Computed values

| Formula | Space group | System | Theory | Remark | Result | measured |
|---|---|---|---|---|---|---|
| LaCoTeO6 | P312 | at 300 K | r²SCAN+U | - | frequency at which the normalised accumulated lattice thermal conductivity reaches 50% 78 1/cm; frequency at which the normalised accumulated lattice thermal conductivity reaches 90% 247 1/cm | - |
| SrAl2O(BO3)2 | R32 | - | r2SCAN | signs depend on the cell's orientation | piezoelectric strain coefficient d11 3.6 pC/N; piezoelectric strain coefficient d14 -9.3 pC/N | - |
| LiSr4Si4N8F | P4nc | - | r2SCAN | signs depend on the cell's orientation | NLO coefficient d31 0.30 pm/V; NLO coefficient d33 -0.26 pm/V | - |
| Ca2Ge7O16 | P-4b2 | at 300 K | r2SCAN | - | median vg of heat-carrying phonons along the κ_max direction 1.9 km s⁻¹; median relaxation time τ of the heat carriers in the direction of maximum thermal conductivity 4.3 ps | - |
| iron(III) phosphate | Cmcm | - | r²SCAN+U | - | average on-site harmonic force constant for iron 242 N/m; average on-site harmonic force constant for phosphorus 965 N/m; average on-site harmonic force constant for oxygen 344 N/m | - |
| Rb6Si2O7 | P2_1/c | - | r2SCAN | - | formation enthalpy -2.32 eV per atom | - |
| zinc-blende gallium(III) phosphide | F-43m | - | r2SCAN | without LO-TO splitting | top zone-centre optical mode 360 1/cm | highest zone-centre phonon = 367 cm⁻¹ (zinc blende, Raman spectroscopy) |
| V4Mo2O13 | P1 | - | r²SCAN+U and HSE06 | signs depend on the cell's orientation | piezoelectric strain coefficient d31 0.2 pC/N; piezoelectric strain coefficient d32 -2.1 pC/N; piezoelectric strain coefficient d33 4.8 pC/N; piezoelectric strain coefficient d34 -5.9 pC/N; piezoelectric strain coefficient d35 8.4 pC/N; piezoelectric strain coefficient d36 -3.1 pC/N | - |
| olivine-type LiInSiO4 | - | - | r2SCAN | - | cV(298 K) 0.572 J/g·K | - |
| sulfospurrite (calcium sulphosilicate) | - | - | r2SCAN | - | phonon contribution to the Helmholtz free energy (T = 50 K) 81 meV per atom; phonon contribution to the Helmholtz free energy (T = 100 K) 79 meV per atom; phonon contribution to the Helmholtz free energy (T = 200 K) 71 meV per atom; phonon contribution to the Helmholtz free energy (T = 298 K) 55 meV per atom; phonon contribution to the Helmholtz free energy (T = 600 K) -25 meV per atom; phonon contribution to the Helmholtz free energy (T = 1000 K) -184 meV per atom | - |
| SrB2S4 | P2_1/c | at 300 K | r2SCAN | - | median mean free path Λ of thermal energy carriers 20 nm; median velocity of the phonons responsible for heat conduction 2.4 km s⁻¹; median relaxation time of heat-carrying phonons 8.2 ps | - |
| NaSmCoWO6 | P21 | - | r²SCAN+U | - | root mean square displacement (RMSD) of O along the crystallographic a axis at 298 K 0.082 Å; b-axis RMS displacement of O at 298 K 0.084 Å; rms vibrational amplitude of oxygen in the c direction at 298 K 0.083 Å | - |
| BaCuScTeSe2 | Cmcm | - | r²SCAN+rVV10 and r²SCAN | - | average LO phonon energy 22 meV | - |
| ordered Ga0.75Al0.25Se | P6_3mc | at 600 K | r²SCAN+rVV10 | - | a-axis κph within one 100 nm crystallite 7.5 W/m·K; lattice thermal conductivity along the b axis within a single 100 nm grain 7.5 W/m·K; κL ∥ c (within one 100 nm grain) 0.28 W/m·K | - |
| Ba4Mn3TiO12 | R-3m | at 600 K | r²SCAN+U | - | percentage ratio of third-order to harmonic forces under classical thermal sampling 20; percentage contribution of four-phonon processes to the scattering of heat-carrying phonons 10; percentage of lattice thermal conductivity from wave-like tunnelling 25 | - |
| CsY(BH4)4 | I4_1/a | - | r2SCAN | - | directionally averaged high-frequency permittivity 2.37 | - |
| CuMgCoO4 | Imma | at 600 K | r²SCAN+U | - | frequency ω at which the normalized cumulative κL of 100 nm grains reaches 50% 116 1/cm; frequency ω at which the normalized cumulative κL of 100 nm grains reaches 90% 303 1/cm | - |
| orthorhombic YMnO3 | Pnma | - | r²SCAN+U | - | distance between the nearest manganese and oxygen atoms 1.91 Å; distance between the nearest yttrium and oxygen atoms 2.25 Å | - |
| CaCuSb | P6_3/mmc | - | r2SCAN | - | phonon contribution to the Helmholtz free energy (T = 50 K) 24 meV per atom; phonon contribution to the Helmholtz free energy (T = 100 K) 19 meV per atom; phonon contribution to the Helmholtz free energy (T = 200 K) -5 meV per atom; phonon contribution to the Helmholtz free energy (T = 298 K) -39 meV per atom; phonon contribution to the Helmholtz free energy (T = 600 K) -190 meV per atom; phonon contribution to the Helmholtz free energy (T = 1000 K) -450 meV per atom | - |
| dreyerite (bismuth orthovanadate) | - | - | HSE06 | - | electronic part of the relative permittivity (εel) 5.02; index of refraction (n) 2.24; birefringence 0.297; sub-bandgap reflectance 0.147; clamped-ion polarisability 11.7 Å³ per formula unit | BiVO4 (phase not stated): refractive index = 2.45 (at 670 nm, mean index) |
| gallium germanium telluride | R-3m | at 300 K | r²SCAN+rVV10 | - | κL 14 W/m·K; lattice contribution to thermal conductivity in the isotopically pure limit 15 W/m·K; lattice thermal conductivity at a grain size of 100 nm 6.5 W/m·K; phononic thermal diffusivity 9.7 mm²/s; isochoric heat capacity per unit volume 1.42 MJ/(m³ K); heat-capacity-weighted anharmonic linewidth (% of frequency) 0.54 | - |
| InAsS4 | I-4 | - | r²SCAN+rVV10 and r²SCAN | - | elastic constant C16 0.5 GPa | - |
| ErAgTe2 | P-42_1m | - | r²SCAN and r²SCAN+rVV10 | signs depend on the cell's orientation | ionic contribution to the clamped EO tensor element r41 1.03 pm/V; ionic contribution to the clamped EO tensor element r63 0.11 pm/V | - |
| Pb3Zr2TiO9 | Cm | - | r2SCAN | - | powder d_eff 6.11 pm/V; maximum SHG coefficient d for parallel pump and harmonic polarizations 10.4 pm/V; Miller's ratio 0.061 pm/V | - |
| BaSr2Bi2 | P-3m1 | at 300 K | r²SCAN+rVV10 | - | κL 1.5 W/m·K; lattice contribution to thermal conductivity in the isotopically pure limit 1.5 W/m·K; lattice thermal conductivity at a grain size of 100 nm 1.1 W/m·K; phononic thermal diffusivity 1.6 mm²/s; isochoric heat capacity per unit volume 0.93 MJ/(m³ K); heat-capacity-weighted anharmonic linewidth (% of frequency) 2.2 | - |
| BaAgScF6 | P-31c | holes | HSE06 with spin–orbit coupling | The holes are so heavy that they may hop rather than move in bands, which the calculation assumes | thermopower at 300 K for a doping level of 1e+18 cm⁻³ 843 μV/K; thermopower at 300 K for a doping level of 1e+19 cm⁻³ 645 μV/K; thermopower at 300 K for a doping level of 1e+20 cm⁻³ 446 μV/K; thermopower at 300 K for a doping level of 1e+21 cm⁻³ 247 μV/K | - |
| Li5NCl2 | R-3m | - | r2SCAN | - | average on-site harmonic force constant for lithium 61 N/m; average on-site harmonic force constant for nitrogen 155 N/m; average on-site harmonic force constant for chlorine 50 N/m | - |
| MgMo2O4 | Fd-3m | at 300 K | r²SCAN+U | - | κL 31 W/m·K; lattice contribution to thermal conductivity in the isotopically pure limit 33 W/m·K; lattice thermal conductivity at a grain size of 100 nm 13 W/m·K; phononic thermal diffusivity 12 mm²/s; isochoric heat capacity per unit volume 2.59 MJ/(m³ K); heat-capacity-weighted anharmonic linewidth (% of frequency) 0.50 | - |
| Rb2MoO2S2 | C2/c | - | r²SCAN+rVV10 | - | square root of the per-axis mean-square displacement (MSD) of Rb at 0 K 0.054 Å; square root of the per-axis mean-square displacement (MSD) of Mo at 0 K 0.042 Å; square root of the per-axis mean-square displacement (MSD) of O at 0 K 0.070 Å; square root of the per-axis mean-square displacement (MSD) of S at 0 K 0.063 Å | - |
| Sr2(NO3)(OH)3 | P-62m | electrons | HSE06 with spin–orbit coupling | - | highest power factor normalised by the relaxation time at 300 K 5.4 ×10¹⁰ W/(m K² s); highest power factor normalised by the relaxation time at 600 K 10 ×10¹⁰ W/(m K² s); highest power factor normalised by the relaxation time at 900 K 12 ×10¹⁰ W/(m K² s) | - |
| CaMo2O4 | Pmmn | at 300 K | r²SCAN+U | - | κL 11 W/m·K; lattice contribution to thermal conductivity in the isotopically pure limit 11 W/m·K; lattice thermal conductivity at a grain size of 100 nm 6.7 W/m·K; phononic thermal diffusivity 4.4 mm²/s; isochoric heat capacity per unit volume 2.42 MJ/(m³ K); heat-capacity-weighted anharmonic linewidth (% of frequency) 1.0 | - |
| ordered W0.5Mo0.5S2 | Cmm2 | electrons | HSE06 with spin–orbit coupling | - | highest power factor normalised by the relaxation time at 300 K 22 ×10¹⁰ W/(m K² s); highest power factor normalised by the relaxation time at 600 K 56 ×10¹⁰ W/(m K² s); highest power factor normalised by the relaxation time at 900 K 90 ×10¹⁰ W/(m K² s) | - |